DFT results

| crystal | space group | system | method | result | experiment |
|---|---|---|---|---|---|
| Zr₂Br₅Cl₃ | #1 | ε_biax = +1.2% in the (010) plane | PBE0@PBE | calculated band gap 5.02 eV | - |
| 4H-silicon carbide | - | - | WC | mean atomic volume 10.4 Å3/atom | SiC (R3m): volume 10.33 Å³/atom (diffraction) |
| Ta₂AsP | #44 | ε_biax = -2% in the (001) plane | DFT-PBE | mean atomic volume 16.4 Å3/atom | - |
| SbNbSe₄ | #187 | - | DFT (LDA) | mean atomic volume 22.4 Å3/atom | - |